At the DFT (r2SCAN) level, NaLiSiF₆ in P312 shows a highest phonon frequency of 842 cm-1, a highest longitudinal phonon frequency at gamma of 842 cm-1, a mean phonon frequency of 365 cm-1, a Debye temperature of the mean phonon frequency of 699 K, a widest phonon gap of 116 cm-1 and a zero point energy of 67.8 meV/atom.
At the DFT (r2SCAN) level, RbCd(CO₃)F in P-6c2 shows a highest phonon frequency of 1522 cm-1, a highest longitudinal phonon frequency at gamma of 1522 cm-1, a mean phonon frequency of 416 cm-1, a Debye temperature of the mean phonon frequency of 798 K, a widest phonon gap of 345 cm-1 and a zero point energy of 77.3 meV/atom.
At the DFT (r2SCAN) level, Al₂SnO₄F₂ in Pnma shows a highest phonon frequency of 873 cm-1, a highest longitudinal phonon frequency at gamma of 873 cm-1, a mean phonon frequency of 419 cm-1, a Debye temperature of the mean phonon frequency of 804 K, a widest phonon gap of 0 cm-1 and a zero point energy of 77.9 meV/atom.
According to DFT (r2SCAN), SrAgF₄ in C2/m has a highest phonon frequency of 469 cm-1, a highest longitudinal phonon frequency at gamma of 469 cm-1, a mean phonon frequency of 219 cm-1, a Debye temperature of the mean phonon frequency of 421 K, a widest phonon gap of 17 cm-1 and a zero point energy of 40.8 meV/atom.
According to DFT (r2SCAN), DyCu₄Al₈ in I4/mmm has a highest phonon frequency of 390 cm-1, a mean phonon frequency of 218 cm-1, a Debye temperature of the mean phonon frequency of 418 K, a widest phonon gap of 18 cm-1, a zero point energy of 40.5 meV/atom and an isochoric specific heat at 298 K of 0.463 J/(g K).
At the DFT (r2SCAN) level, BaSr2PtO6 in P21/c (remark: has imaginary modes; may be too low, without LO-TO splitting) shows a highest phonon frequency of 654 cm-1.
According to DFT (r2SCAN), β-aluminium titanate in Cmcm has a highest phonon frequency of 957 cm-1, a highest longitudinal phonon frequency at gamma of 957 cm-1, a mean phonon frequency of 457 cm-1, a Debye temperature of the mean phonon frequency of 877 K, a widest phonon gap of 0 cm-1 and a zero point energy of 85.0 meV/atom.
At the DFT (r2SCAN) level, SrGa3(BO3)4 in R32 (remark: may be too low, without LO-TO splitting) shows a highest phonon frequency of 1318 cm-1.
At the DFT (r2SCAN) level, Mg₆ZrO₈ in Fm-3m shows a highest phonon frequency of 710 cm-1, a highest longitudinal phonon frequency at gamma of 710 cm-1, a mean phonon frequency of 370 cm-1, a Debye temperature of the mean phonon frequency of 710 K, a widest phonon gap of 47 cm-1 and a zero point energy of 68.8 meV/atom.
At the DFT (r2SCAN) level, iron mononitride (FeN) in F-43m (remark: may be too low, without LO-TO splitting) shows a highest phonon frequency of 616 cm-1.
According to DFT (r2SCAN), scandium niobate (ScNbO₄) in I4₁/a has a highest phonon frequency of 831 cm-1, a highest longitudinal phonon frequency at gamma of 831 cm-1, a mean phonon frequency of 379 cm-1, a Debye temperature of the mean phonon frequency of 726 K, a widest phonon gap of 31 cm-1 and a zero point energy of 70.4 meV/atom.
According to DFT (r2SCAN), low-temperature phase MnBi in P63/mmc has a highest phonon frequency of 205 cm-1, a mean phonon frequency of 110 cm-1, a Debye temperature of the mean phonon frequency of 211 K, a widest phonon gap of 35 cm-1, a zero point energy of 20.4 meV/atom and an isochoric specific heat at 298 K of 0.184 J/(g K). Experiment gives it a Debye temperature of 145 K (low-temperature phase (LTP), calorimetric, approximate, from 1.2-10 K heat capacity).
At the DFT (r2SCAN) level, SrBi₂O₄ in I4₁ shows a highest phonon frequency of 572 cm-1, a highest longitudinal phonon frequency at gamma of 567 cm-1, a mean phonon frequency of 241 cm-1, a Debye temperature of the mean phonon frequency of 462 K, a widest phonon gap of 24 cm-1 and a zero point energy of 44.8 meV/atom.
At the r2SCAN+rVV10 level, HAsTeO₅ in P2₁/c shows a highest phonon frequency of 2938 cm-1, a highest longitudinal phonon frequency at gamma of 2937 cm-1, a mean phonon frequency of 535 cm-1, a Debye temperature of the mean phonon frequency of 1026 K, a widest phonon gap of 1636 cm-1 and a zero point energy of 99.5 meV/atom.
At the r2SCAN+U+rVV10 level, NiCo₅O₁₂ in P-1 shows a highest phonon frequency of 710 cm-1, a highest longitudinal phonon frequency at gamma of 710 cm-1, a mean phonon frequency of 460 cm-1, a Debye temperature of the mean phonon frequency of 882 K, a widest phonon gap of 0 cm-1 and a zero point energy of 85.5 meV/atom.
At the DFT (r2SCAN) level, hexagonal yttrium(III) oxide in P-3m1 shows a highest phonon frequency of 649 cm-1, a highest longitudinal phonon frequency at gamma of 649 cm-1, a mean phonon frequency of 315 cm-1, a Debye temperature of the mean phonon frequency of 605 K, a widest phonon gap of 0 cm-1 and a zero point energy of 58.6 meV/atom. Measurements on Y2O3 (bixbyite, Ia-3) find a Debye temperature of 460 K.
At the DFT (r2SCAN) level, K2FeC4O4 in Fddd shows a highest phonon frequency of 1934 cm-1, a mean phonon frequency of 479 cm-1, a Debye temperature of the mean phonon frequency of 918 K, a widest phonon gap of 1033 cm-1, a zero point energy of 89.0 meV/atom and an isochoric specific heat at 298 K of 0.793 J/(g K).
At the r2SCAN+rVV10 level, Rb3I2Cl in P-3m1 shows a highest phonon frequency of 145 cm-1, a highest longitudinal phonon frequency at gamma of 145 cm-1, a mean phonon frequency of 72 cm-1, a Debye temperature of the mean phonon frequency of 139 K, a widest phonon gap of 0 cm-1 and a zero point energy of 13.4 meV/atom.
According to r2SCAN+U, CrVO₅ in Pnma has a highest phonon frequency of 1023 cm-1, a mean phonon frequency of 421 cm-1, a Debye temperature of the mean phonon frequency of 808 K, a widest phonon gap of 357 cm-1, a zero point energy of 78.4 meV/atom and an isochoric specific heat at 298 K of 0.678 J/(g K).
According to DFT (r2SCAN), LaCuGa₃ in I4mm has a highest phonon frequency of 234 cm-1, a mean phonon frequency of 139 cm-1, a Debye temperature of the mean phonon frequency of 267 K, a widest phonon gap of 8 cm-1, a zero point energy of 25.9 meV/atom and an isochoric specific heat at 298 K of 0.291 J/(g K). In the lab, it shows a Debye temperature of 328 K (powder, calorimetric, heat capacity).
According to DFT (r2SCAN), ZrCu₂Zn in Fm-3m has a highest phonon frequency of 231 cm-1, a mean phonon frequency of 148 cm-1, a Debye temperature of the mean phonon frequency of 284 K, a widest phonon gap of 11 cm-1, a zero point energy of 27.5 meV/atom and an isochoric specific heat at 298 K of 0.335 J/(g K).
At the DFT (r2SCAN) level, A15 Mo₃Ge in Pm-3n shows a highest phonon frequency of 306 cm-1, a mean phonon frequency of 196 cm-1, a Debye temperature of the mean phonon frequency of 376 K, a widest phonon gap of 0 cm-1, a zero point energy of 36.5 meV/atom and an isochoric specific heat at 298 K of 0.256 J/(g K). As measured, it has a Debye temperature of 510 K (polycrystal, calorimetric, low-temperature specific heat).
At the r2SCAN+U level, Zn2MnO4 in P4322 shows a highest phonon frequency of 694 cm-1, a mean phonon frequency of 366 cm-1, a Debye temperature of the mean phonon frequency of 702 K, a widest phonon gap of 0 cm-1, a zero point energy of 68.0 meV/atom and an isochoric specific heat at 298 K of 0.530 J/(g K).
At the r2SCAN+U level, Sr₂CoO₂Cl₂ in I4/mmm shows a highest phonon frequency of 619 cm-1, a highest longitudinal phonon frequency at gamma of 559 cm-1, a mean phonon frequency of 214 cm-1, a Debye temperature of the mean phonon frequency of 411 K, a widest phonon gap of 0 cm-1 and a zero point energy of 39.9 meV/atom.